PBEsol run on InO3Sc [No. 155] finished: mean electron effective mass = 0.34 electron masses
CHGNet 0.3.0+D3(BJ) (machine-learned potential) run on BiTeBr [Pnma] (remark: without LO-TO splitting) finished: highest zone-center phonon frequency = 117 cm⁻¹ [experiment: BiTeBr (ambient-pressure layered phase, BiTeI type, P3m1): highest zone-centre phonon 152 cm⁻¹ (single crystal, 300 K, Raman spectroscopy)]
MACE-MPA-0 (machine-learned potential) run on AuCoSe2 [No. 160] (remark: without LO-TO splitting) finished: highest zone-center phonon frequency = 231 cm⁻¹
PBEsol run on CdMn4S5 [No. 166], biaxially strained by -0.75% in the (0001) plane finished: density of states within about 0.2 eV of the Fermi level = 0.475 states/eV per atom, spin polarisation near the Fermi level = -16.63 %, largest spin moment on one atom = 3.866 μB, mean in-plane stress, positive in tension = -0.844 GPa